First-principles data

Crystal & Space group & System & Method & Remark & Volume per atom [Å^3/atom] & measured \\
\hline
Mn$_3$WO$_6$ & R-3 & -1% axial strain in the [11-20] direction & rSCAN & not the ground state & 11.7 & unstrained Mn3WO6 (R-3): volume = 11.96 Å³/atom (diffraction) \\
CdCrF$_6$ & R-3 & - & LDA+U & - & 12.2 & volume = 13.42 Å³/atom (diffraction) \\
C$_2$Cl$_3$N & Cmc2$_1$ & at 3 GPa & rVV10 & - & 17.1 & - \\
C$_{20}$H$_{18}$F$_2$N$_2$O$_4$ & P-1 & at 1 GPa & HSE06+D3(BJ) & doubtful: the cell isn't fully relaxed & 8.4 & - \\
CaCuAsF & P4/nmm & -0.5% uniaxial strain along [100] & r2SCAN+D3(BJ) & - & 16.0 & - \\
Y$_2$CrMoCSi$_2$ & Cm & - & PBEsol & - & 16.3 & - \\
MgZn$_3$STe$_3$ & R3m & - & PBEsol & - & 26.9 & - \\
perovskite-type Mn4C & Pm-3m & +2.4% uniaxial strain along [001] & PBEsol & doubtful & 10.5 & - \\
C$_3$H$_5$N$_3$O$_4$ & Cc & at 6 GPa & rVV10 & - & 7.8 & C3H5N3O4 (Cc) at ambient pressure: volume = 9.47 Å³/atom (173 K, diffraction) \\
KBaTa$_2$O$_6$ & Fm-3m & - & r2SCAN & - & 13.3 & - \\
CaIr$_2$Sn$_7$ & I4/mmm & - & r2SCAN+rVV10+SOC & - & 23.1 & - \\
Co$_5$Ni$_4$ & I4/mmm & - & EAM (force field) & - & 11.8 & - \\
CrFe$_4$Rh & F-43m & biaxially strained by +1.5% in the (001) plane & SevenNet-0 (machine-learned potential) & - & 11.6 & - \\
NbW2S5Te & Cm & -0.5% biaxial strain in the (010) plane & r2SCAN+D3(BJ) & - & 19.5 & - \\
Ca2CoAu3 & C2/m & - & HISS & - & 20.8 & - \\
SrB$_2$PbO$_6$ & R-3 & biaxially strained by -1.5% in the (0001) plane & PBEsol & - & 12.4 & - \\